{"formula": "ordered In0.25Al0.25Ga0.5As", "sg": "Amm2", "xc": "LDA", "mean atomic volume [Å³ per atom]": 23.5}
{"formula": "Pd6GeSi2", "sg": "P-6", "xc": "BEEF-vdW", "mean atomic volume [Å³ per atom]": 15.0}
{"formula": "ordered SrAgP0.5As0.5", "sg": "P-6m2", "case": "at 2 GPa", "xc": "TM", "mean atomic volume [Å³ per atom]": 22.7}
{"formula": "HfNbCu", "sg": "P4/nmm", "xc": "HSE06", "mean atomic volume [Å³ per atom]": 17.3}
{"formula": "Na2SiS3", "sg": "Cmc21", "xc": "PBEsol", "mean atomic volume [Å³ per atom]": 23.7}
{"formula": "zinc blende mercury(II) telluride", "case": "+2.4% biaxial strain in the (001) plane", "lab value": "unstrained HgTe (F-43m): volume = 34.01 Å³/atom (diffraction)", "xc": "Stillinger-Weber (force field)", "mean atomic volume [Å³ per atom]": 34.3}
{"formula": "BiInS3", "sg": "P21/m", "xc": "PBEsol", "mean atomic volume [Å³ per atom]": 24.9}
{"formula": "Al6PAs5", "sg": "C222", "case": "-1.5% biaxial strain in the (001) plane", "xc": "PET-MAD-S 1.6 (machine-learned potential)", "mean atomic volume [Å³ per atom]": 22.1}
{"formula": "Ta4CuPtAl4", "sg": "Amm2", "xc": "r2SCAN", "mean atomic volume [Å³ per atom]": 15.7}
{"formula": "ordered CsCo2Se1.5S0.5", "sg": "Amm2", "xc": "r2SCAN", "remark": "doubtful", "mean atomic volume [Å³ per atom]": 22.8}
{"formula": "ScPt2Zn", "sg": "I4/mmm", "xc": "MACE-MPA-0 (machine-learned potential)", "mean atomic volume [Å³ per atom]": 16.1}
{"formula": "Ti3Mo3PdAl", "sg": "R3", "xc": "EAM (force field)", "mean atomic volume [Å³ per atom]": 17.0}